orthorhombic Ni5Ir (Cmmm, No. 65) (-1.5% (010) biaxial strain) was studied in r²SCAN+rVV10, where its magnetic moment equals 0.78 μB/atom.

rhombohedral Ga5P4Sb (R3m, No. 160) was studied in DFT-PBEsol, where its minimum optical phonon frequency ω_min at the Γ point (imaginary modes negative) equals 40.16 cm-1.

Within DFT-r2SCAN, rhombohedral SnPb2Br6 (R-3m, No. 166) (remark: doubtful: it includes the strain energy of another functional's geometry) is found to have an enthalpy of formation of -1.10 eV atom⁻¹.

SnGeBi2Te5 (R3m) (+2.4% uniaxial strain along [1-100], other dimensions held) was studied in r²SCAN+rVV10, where its energy relative to the unstrained structure equals 3.771 meV/atom and its stress along the uniaxial loading direction (positive for tension) equals 1.500 GPa.

tetragonal MgKRbO2 (I4mm, No. 107) was studied in DFT-r2SCAN, where its volumetric mass density equals 2.684 g/cm^3, its mean nearest-neighbour (NN) spacing equals 2.208 angstrom, its a-axis length equals 3.975 angstrom and its average distance from the Mg site to its 2 nearest neighbors equals 1.822 angstrom.

Within DFT (LDA), rhombohedral MoWTe4 (R3m, No. 160) is found to have a computed Eg of 0.75 eV.

Mg2GeO4 (P-3m1) (on the lattice of Mg2SiO4) was studied in DFT-PBEsol, where its computed direct gap Eg,dir equals 3.777 eV. Experiment gives Mg2GeO4 (spinel, Fd-3m) an optical gap of 5.1 eV (film, spectroscopic ellipsometry).

rhombohedral Cd3MgSSe3 (R3m, No. 160) (+2% (0001) biaxial strain) was studied in rev-vdW-DF2, where its computed direct gap Eg,dir equals 0.767 eV.

orthorhombic TaSr2NO3 (Cmcm, No. 63) was studied in DFT-r2SCAN (remark: doubtful: two programs disagree under PBEsol), where its low-frequency dielectric constant equals 88.7.

Within DFT-PBEsol, cubic lutetium orthoniobate (F-43m, No. 216) is found to have a bulk modulus of 71 GPa.

Within DFT-r2SCAN, monoclinic lithium hexafluorotantalate (C2/m, No. 12) is found to have an average distance from the Ta site to its 6 nearest neighbors of 1.905 angstrom.

Within optB88-vdW, TiMo2 (Fd-3m) is found to have an average volume per atom of 16.9 Å³ per atom.

rhombohedral H3OCl (R3m, No. 160) was studied in HSE06+D3, where its a-axis length equals 4.827 angstrom, its volumetric mass density equals 1.555 g/cm^3, its mean nearest-neighbour (NN) spacing equals 1.193 angstrom and its Cl–neighbour distance averaged over the 3 closest atoms equals 1.922 angstrom.

Within DFT-HSE06, low-pressure magnesium boronitride (P = 12 GPa) is found to have an a-axis length of 3.417 angstrom, a lattice parameter c of 15.62 angstrom, a volumetric mass density of 2.644 g/cm^3, a mean nearest-neighbour (NN) spacing of 1.698 angstrom, a minimum distance from Mg to its nearest neighbors of 1.973 angstrom and a longest Mg bond length in the first coordination shell of 2.061 angstrom. As measured, Mg3BN3 (P63/mmc) at ambient pressure has a = 3.545, c = 16.035 Å (diffraction). As measured, Mg3BN3 (hexagonal, Mg3BN3(I), low-pressure phase, P63/mmc) has a density of 2.4 g/cm³ (calculated from lattice parameters).

Within DFT (LDA), tetragonal TiZr (P4/mmm, No. 123) is found to have a density of states within about 0.4 eV of the Fermi energy of 1.533 states/eV per atom and an alloy formation energy referenced to the Fm-3m phases of zirconium and titanium of 40.82 meV/atom.

rhombohedral SnSc2MgO6 (R3, No. 146) (P = 8 GPa) was studied in DFT-PBEsol, where its minimum optical phonon frequency ω_min at the Γ point (imaginary modes negative) equals 196.3 cm-1, its relative permittivity εr (electronic contribution, averaged over directions) equals 4.340, its zero-frequency electronic refractive index (directional average) equals 2.083 and its linear birefringence (e-ray index minus o-ray index) equals -0.068.

monoclinic Ga3InS4 (Pm, No. 6) was studied in PET-OMAD-S (machine-learned potential), where its isotropic shear modulus μ (Hill approximation) equals 19.90 GPa, its polycrystalline Young's modulus (Hill) equals 47.96 GPa, its Γ-point frequency of the computational cell's topmost phonon branch equals 372.0 cm-1, its E_mix (ref. InS and GaS, both Pnnm) equals 10.72 meV/atom, its ν (Hill average) equals 0.205 and its longitudinal acoustic velocity (polycrystalline average) equals 3.481 km s⁻¹.

Ta2W2Cu (C2/m) was studied in DFT-HSE06, where its computed Eg equals 0.00 eV.

Within PET-MAD-S 1.6+D3(BJ) (machine-learned potential), GaBr2I (P-1) (at 8 GPa) is found to have an average volume per atom of 25.8 Å³ per atom.

tetragonal YSc2 (I4/mmm, No. 139) was studied in SCAN+rVV10, where its enthalpy of formation equals 0.07 eV atom⁻¹.

rhombohedral BiRbSTe (R3m, No. 160) was studied in DFT-r2SCAN, where its computed Eg equals 1.67 eV.

rhombohedral Zn4MgS5 (R-3m, No. 166) was studied in DFT-HSE06, where its computed Eg equals 1.19 eV.

Within AM05, tetragonal Pd3Zr (I4/mmm, No. 139) (same cell size and shape as TaPd3) is found to have a density of states within about 0.2 eV of the Fermi energy of 0.393 states/eV per atom and an average band velocity magnitude at EF of 4.667 10⁵ m/s.

Within PET-OMat-S (machine-learned potential), tetragonal Ir2BaAs2 (I4/mmm, No. 139) is found to have an average volume per atom of 21.9 Å³ per atom.

α-Al4SiC4 was studied in DFT-PBEsol, where its minimum optical phonon frequency ω_min at the Γ point (imaginary modes negative) equals 80.60 cm-1, its relative permittivity εr (electronic contribution, averaged over directions) equals 7.942, its zero-frequency electronic refractive index (directional average) equals 2.818 and its linear birefringence (e-ray index minus o-ray index) equals 0.217.

tetragonal Pd2TaHf3 (P4mm, No. 99) (same cell size and shape as Hf3ZrPd2) was studied in DFT-PBEsol, where its density of states within about 0.2 eV of the Fermi energy equals 0.650 states/eV per atom, its Drude plasma energy ħω_p averaged over directions equals 3.658 eV, its intraband plasma energy for polarisation parallel to the basal plane equals 4.062 eV, its ωp ∥ c equals 2.671 eV, its directionally averaged resistivity–mean free path product equals 16.02 10⁻¹⁶ Ω m² and its bulk resistivity × MFP, basal plane equals 12.70 10⁻¹⁶ Ω m².

Rb3AuBr2 (I4/mmm) was studied in PET-OMat-S (machine-learned potential), where its minimum optical phonon frequency ω_min at the Γ point (imaginary modes negative) equals 19.83 cm-1.

Within DFT-PBEsol, monoclinic Al2RbCsS4 (C2, No. 5) is found to have a relative permittivity εr (electronic contribution, averaged over directions) of 3.584 and a zero-frequency electronic refractive index (directional average) of 1.893.

Within DFT-r2SCAN, tetragonal LuBa2O3Cl (P4/nmm, No. 129) is found to have an enthalpy of formation of -3.28 eV atom⁻¹.

Within PET-OMat-S (machine-learned potential), Li4NCl (R-3m) (+1% biaxial strain in the (0001) plane) is found to have an energy relative to the unstrained structure of 0.849 meV/atom and an average in-plane normal stress (+ tensile, − compressive) of 1.048 GPa.

Within PET-OMAD-S (machine-learned potential), L12 Cu3Al (Pm-3m) (remark: without LO-TO splitting) is found to have a highest phonon wavenumber at q = 0 (without LO–TO splitting) of 289 cm-1.

Within DFT-HSE06, Zn2TiO4 (Imma) is found to have a computed direct gap Eg,dir of 3.531 eV. In the lab, Zn2TiO4 (cubic inverse spinel, Fd-3m) shows an optical gap of 3.56 eV (direct Tauc plot, phase assigned within multiphase powder, diffuse reflectance Tauc plot).